Simulation summary

Q: What does PET-OMat-S (machine-learned potential) give for Cd5HgS6 (Cm)?
A: The heat of formation is -0.56 eV atom⁻¹.

Task: estimate the MS2 result for Chevrel-phase Mo6PbS8 (under biaxial strain of +3% in the (0001) plane) (remark: doubtful).
Answer: near-Fermi-level density of states (DOS, window half-width ≈ 0.4 eV) 0.505 states/eV per atom

Task: estimate the r2SCAN result for Mn3PtNi2Sb3 (P3m1).
Answer: near-Fermi-level density of states (DOS, window half-width ≈ 0.2 eV) 0.270 states/eV per atom, spin polarization near the Fermi level 55.19 % and largest single-site spin moment (m_max) 3.978 Bohr magnetons

Q: What does r2SCAN give for fcc Ba?
A: The cell volume per atom is 67.6 A^3/atom.
In the lab, Ba (Im-3m) shows a volume of 63.44 Å³/atom (300 K, diffraction).